Compound; Space group; Case; Functional; Remark; Result; expt.
sodium yttrium fluoride NaYF4; R-3m; -; DFT (PBEsol); -; formation energy per atom -3.67 eV per atom; NaYF4 (alloy, P-6): formation enthalpy = -2311 kJ/mol (298 K, oxide melt solution calorimetry)
monoclinic HfO2; P21/c; [001] axis strained uniaxially by -3%; optB88-vdW; doubtful; harmonic average of the effective mass of holes over crystal directions 2.692 m0; -
strontium calcium titanium oxide SrCaTi2O6; I-42m; at 2 GPa; DFT-LDA; -; calculated VBM–CBM gap 2.25 eV; -
Zn2AsBr; R3m; +0.75% shear strain between [0001] and [1-100]; DFT-LDA; -; "strain-induced change in total energy 0.038 meV atom⁻¹; stress in shear 0.068 GPa"; -
sodium lanthanum titanium selenide NaLaTi2Se6; P4/mmm; -; DFT (r2SCAN); -; mean density of states in a window of roughly ±0.2 eV centred on EF 0.252 states/eV per atom; -
NbMoSe2Te2; P-6m2; biaxially strained by -2% in the (0001) plane; rev-vdW-DF2; -; volume per atom 22.8 Å3/atom; -
potassium cadmium iodide KCdI3; Pm-3m; -; DFT (PBEsol); -; volume per atom 40.2 Å3/atom; -
Nb2WMoO8; C2/m; +2.4% biaxial strain in the (100) plane, other dimensions held; RPBE; -; "mean density of states in a window of roughly ±0.4 eV centred on EF 0.451 states/eV per atom; spin polarization P close to the Fermi level -7.29 %; maximum spin magnetic moment on a single atom 1.184 Bohr magnetons"; -
silver indium gallium telluride Ag2InGaTe4; Fmm2; [010] axis strained uniaxially by +2.4%; DFT-LDA; -; volume per atom 30.7 Å3/atom; -
lead indium niobium oxide Pb2InNbO6; Amm2; -; MACE-MPA-0 (machine-learned potential); -; volume per atom 15.2 Å3/atom; -
barium cadmium telluride BaCd3Te4; Pm-3m; -; DFT (PBE); -; formation energy per atom -0.48 eV per atom; -
rock-salt SnAs; Fm-3m; -; AM05; -; volume per atom 24.0 Å3/atom; -